Q: What does PBEsol give for the Tc<sub>2</sub>P<sub>3</sub> (100) surface (space group C2/m) (d<sub>slab</sub> = 15.3 Å)?
A: The surface energy is 1.41 J/m2.

Q: What does PBEsol give for As substituting for Ni in ilmenite NiTiO3 (space group R-3) (1 in 8) (remark: not the ground state)?
A: The substitution energy is 0.56 eV.

Task: estimate the optPBE-vdW result for Hg<sub>2</sub>Ag<sub>3</sub>CuSi<sub>2</sub>S<sub>8</sub> (space group P1) (remark: doubtful: it includes the strain energy of another functional's geometry).
Answer: energy of mixing from Cu2HgSiS4 and Ag2HgSiS4 in the Pmn21 structure 5.877 meV/atom

Q: What does LDA give for a neutral Mo vacancy (site 1 of 4) in TiMo7 (space group P2/m) (32-atom cell, Mo-rich) (remark: doubtful: it includes the strain energy of another functional's geometry)?
A: The formation energy is 4.06 eV.

Task: estimate the PET-OMat-S (machine-learned potential) result for Br substituting for Te (site 2 of 5) in Pt4S3Te5 (space group P3m1) (1 in 20) (remark: doubtful: it includes the strain energy of another functional's geometry).
Answer: substitution energy 0.58 eV

Task: estimate the HSE06 result for the ZnTl<sub>2</sub>F<sub>4</sub> (001) surface (space group I4/mmm) (d<sub>slab</sub> = 20.7 Å).
Answer: electron affinity 1.76 eV

Q: What does r²SCAN give for a neutral Ag vacancy in Sn<sub>3</sub>AgZr<sub>5</sub> (space group P6<sub>3</sub>/mcm) (supercell of 36 atoms)?
A: The mean outward shift of the defect site's first shell of neighbours is -0.135 Å and the largest shift of a host atom is 0.244 Å.

Task: estimate the r²SCAN+SOC result for a neutral Ir vacancy in Ir<sub>4</sub>CaSi<sub>2</sub> (space group P4<sub>2</sub>/mnm) (supercell of 28 atoms).
Answer: density of states within about 0.4 eV of the Fermi level 0.573 states/eV per atom

Q: What does HISS give for a neutral N-on-C antisite in Ti3HfCN3 (space group Pm-3m) (32-atom cell)?
A: The density of states within about 0.4 eV of the Fermi level is 0.309 states/eV per atom.

Task: estimate the HSE06 result for Y3IrPd2Al3 (space group P-62m) (remark: doubtful: it includes the strain energy of another functional's geometry).
Answer: formation energy -1.03 eV/atom

Task: estimate the PBEsol result for CrHfP (space group P-62m).
Answer: density of states within about 0.4 eV of the Fermi level 0.632 states/eV per atom

Q: What does r²SCAN give for a substitutional vanadium impurity at the W site (site 1 of 5) in MoW<sub>5</sub>Ta (space group Fmm2) (doped with 10% vanadium)?
A: The density of states within about 0.4 eV of the Fermi level is 0.456 states/eV per atom.

Q: What does r²SCAN give for Ta<sub>2</sub>La<sub>3</sub>N<sub>6</sub> (space group I4/mmm)?
A: The volume is 15.2 Å³/atom.
Experiment gives it a volume of 15.38 Å³/atom (293 K, diffraction).

Task: estimate the PET-OMat-S (machine-learned potential) result for Zn substituting for Mg in CaMg2Pd9 (space group P4/mmm) (1 in 4).
Answer: substitution energy 0.71 eV

Task: estimate the r²SCAN result for the Sn<sub>3</sub>ZnMg<sub>4</sub> (110) surface (space group P4/mmm) (d<sub>slab</sub> = 11.3 Å).
Answer: mean distance to the nearest neighbour 3.014 Å, distance between the film's outermost nuclei 9.633 Å and shortest distance between two atoms 2.799 Å

Q: What does r²SCAN-L give for the La<sub>3</sub>Mg<sub>4</sub> (101) surface (space group I4/mmm) (d<sub>slab</sub> = 10.3 Å) (remark: doubtful: it includes the strain energy of another functional's geometry)?
A: The surface energy is 0.81 J/m2.

Q: What does r²SCAN give for a substitutional Cu impurity at the Fe site in L12-ordered PtFe<sub>3</sub> (1 out of 24) (remark: doubtful: the cells may differ in a second way, such as a distortion that only some of them made, so their differences needn't come from the stated change)?
A: The substitution energy is -0.13 eV.

Q: What does HSE06 give for the (11-20) surface of Mn2Rh3Sb (space group P-3m1) (8.7 Å film)?
A: The density of states within about 0.2 eV of the Fermi level is 0.311 states/eV per atom, the spin polarisation near the Fermi level is -5.92 % and the largest spin moment on one atom is 4.432 μB.

Task: estimate the LDA result for Ga<sub>2</sub>In<sub>2</sub>PAs<sub>3</sub> (space group C2).
Answer: calculated gap between filled and empty levels 0.050 eV

Task: estimate the HSE06 result for a substitutional Sn impurity at the In site (site 1 of 3) in In<sub>8</sub>PdY<sub>2</sub> (space group P4/mmm) (1 out of 24).
Answer: density of states within about 0.4 eV of the Fermi level 0.310 states/eV per atom

Q: What does vdW-DF2 give for the GaIn<sub>4</sub>As<sub>2</sub>Sb<sub>3</sub> (100) surface (space group I-4m2) (d<sub>slab</sub> = 8.9 Å)?
A: The ionization potential is 4.75 eV.

Task: estimate the HISS result for Ti<sub>3</sub>SiGe<sub>5</sub> (space group C2).
Answer: volume 15.1 Å³/atom

Task: estimate the GAM result for Cu<sub>3</sub>CoTi<sub>4</sub> (space group I4mm).
Answer: density of states within about 0.4 eV of the Fermi level 0.943 states/eV per atom

Task: estimate the MACE-MPA-0 (machine-learned potential) result for a neutral Ir-on-Sc antisite (15-fold site) in Sc3IrO (space group Cmcm) (30-atom cell, from the pure elements).
Answer: formation energy 1.78 eV

Q: What does r²SCAN+rVV10 give for a neutral Ni interstitial in SrNiGe2 (space group P2/m) (32-atom cell, from the pure elements)?
A: The formation energy is 1.11 eV.

Task: estimate the r²SCAN result for Al<sub>8</sub>Cu<sub>4</sub>RhCo<sub>3</sub> (space group Imm2).
Answer: mean distance from Co to its 14 nearest neighbours 2.690 Å

Task: estimate the optB88-vdW result for the Rh<sub>5</sub>Ir<sub>3</sub> (110) surface (space group P4/mmm) (d<sub>slab</sub> = 7.6 Å).
Answer: density of states within about 0.2 eV of the Fermi level 1.769 states/eV per atom

Task: estimate the r²SCAN+D3(BJ)-ATM result for the (110) surface of TiTaNb2N4 (space group P4mm) (4.3 Å film).
Answer: work function 2.84 eV

Task: estimate the PBEsol result for a neutral Ge vacancy in Ru<sub>2</sub>BaGe<sub>2</sub> (space group Fddd) (30-atom cell, chemical potentials of the pure elements).
Answer: formation energy 4.36 eV

Q: What does r²SCAN give for Rb8Pt2As3P (space group Cm)?
A: The density is 3.983 g/cm³, the mean distance to the nearest neighbour is 2.997 Å, the lattice constant a is 18.94 Å, the lattice constant b is 5.861 Å, the lattice constant c is 10.15 Å and the β of the conventional cell is 100.3 °.

Task: estimate the optB88-vdW result for a neutral Hf vacancy (next to 5 Co, 7 Cr and 4 Hf) in HfCrCo (space group Amm2) (36-atom cell, from the pure elements) (remark: doubtful: it includes the strain energy of another functional's geometry).
Answer: formation energy 3.05 eV

Task: estimate the r²SCAN result for the NiCo<sub>3</sub> (100) surface (space group I4/mmm) (d<sub>slab</sub> = 5.2 Å).
Answer: density of states within about 0.2 eV of the Fermi level 0.836 states/eV per atom, spin polarisation near the Fermi level -61.38 % and largest spin moment on one atom 2.096 μB